In3Al2P3As2 (space group R3m) (at 1.5 GPa) was studied in HISS, where its computed band gap equals 1.87 eV.
PbHgS2 (space group Pmc21, #26) was studied in HSE03, where its computed band gap equals 1.81 eV.
Ge2N2O (space group Imm2, #44) ((001) in-plane biaxial strain of +0.8%) was studied in SCAN0, where its computed band gap equals 5.01 eV.
Within rVV10, Mg2Al2S2Se3 (space group P-3m1, #164) is found to have a computed band gap of 1.11 eV.
Within GGA-PBEsol, YPb2 (space group Cmcm, #63) ((100) in-plane biaxial strain of +0.75%) is found to have a computed band gap of 0.00 eV.
Within r²SCAN, Ti2InS (space group R3m) is found to have a computed band gap of 0.00 eV.
Experiment gives LiAlSe2 (Pna21) a band gap of 3.6 eV (powder, optical band gap). Within DD-r2SCANH, lithium aluminum diselenide (LiAlSe2) (space group P-3m1, #164) is found to have a computed band gap of 3.04 eV.
Within HSE, SrYAgSSe2 (space group Cmcm, #63) is found to have a computed band gap of 2.35 eV.
Ga3Al2N2P3 (space group R3m, #160) was studied in r2SCAN-L, where its computed band gap equals 0.00 eV.
Li2YBiTe4 (space group P2/m, #10) was studied in evGW0@PBEsol, where its computed band gap equals 1.82 eV.
Within DSH, Ba2Ag2S2Se (space group C2/m, #12) ((001) in-plane biaxial strain of -1.5%) is found to have a computed band gap of 2.49 eV.
Within HSE, ordered In0.2Al0.8P0.2As0.8 (space group R3m, #160) is found to have a computed band gap of 1.49 eV.
Within LDA+SOC, Cd3BiClI2 (space group Pm, #6) is found to have a computed band gap of 0.00 eV.
Within Hartree-Fock, ordered Mg0.25Cd0.5Zn0.25Se (space group P3m1, #156) is found to have a computed band gap of 8.13 eV.
TaPtSe3Te (space group Cm, #8) ((100) in-plane biaxial strain of -3.6%) was studied in r2SCAN+D3(BJ), where its computed band gap equals 0.00 eV.
Within HSE, ScCuSi (space group P63/mmc, #194) ((0001) in-plane biaxial strain of +1.6%) is found to have a computed band gap of 0.00 eV.
silver tetracyanoborate (AgBC4N4) (space group P-43m, #215) was studied in r²SCAN, where its computed band gap equals 4.62 eV.
Within r²SCAN, YTiPdCu (space group F-43m, #216) is found to have a computed band gap of 0.00 eV.
Within HSEsol, Cu2CrScO4 (space group P2/m, #10) (same cell size and shape as Cu2CrGaO4) is found to have a computed band gap of 3.29 eV.
Within SG4, ordered Ba0.25Ca0.75Se (space group P4/mmm, #123) is found to have a computed band gap of 1.75 eV.
Mg2HgSeTe2 (space group Cm, #8) (same cell size and shape as Cd2HgSeTe2) was studied in r2SCAN+rVV10, where its computed band gap equals 1.34 eV.
Cs2InBr5 (space group P4/mmm, #123) was studied in DD-r2SCANH+SOC, where its computed band gap equals 4.75 eV.
Within AM05, TiAg2Al (space group Fm-3m, #225) is found to have a computed band gap of 0.00 eV.
Ti6TaSiC4 (space group P-6m2, #187) was studied in HSE, where its computed band gap equals 0.00 eV.
Within HSE, BaMgPt2Zn (space group I-4m2) is found to have a computed band gap of 0.00 eV.
Y4CSeS2 (space group P2/m, #10) was studied in HSE, where its computed band gap equals 0.00 eV.
Within r²SCAN, magnesium indium telluride (MgIn2Te4) (space group I4/m, #87) is found to have a computed band gap of 1.14 eV.
BaCaNiSbO6 (space group F-43m, #216) was studied in r²SCAN, where its computed band gap equals 0.00 eV.
When GaAl2N3 (alloy, P63mc) is measured, the band gap is 4.87 eV (film, optical transmittance and reflectance). Within MN12-SX, GaAl2N3 (space group Immm, #71) (uniaxial strain ∥ [010]: -0.8%) is found to have a computed band gap of 4.53 eV.
Within rSCAN, LiBa2CuAs2 (space group P-6m2) is found to have a computed band gap of 0.59 eV.
Within HSEsol+SOC, Ca3IrAl3Si2 (space group P-62m) is found to have a computed band gap of 0.00 eV.
Fe2AsPTe2 (space group P-1) was studied in HSE, where its computed band gap equals 1.71 eV.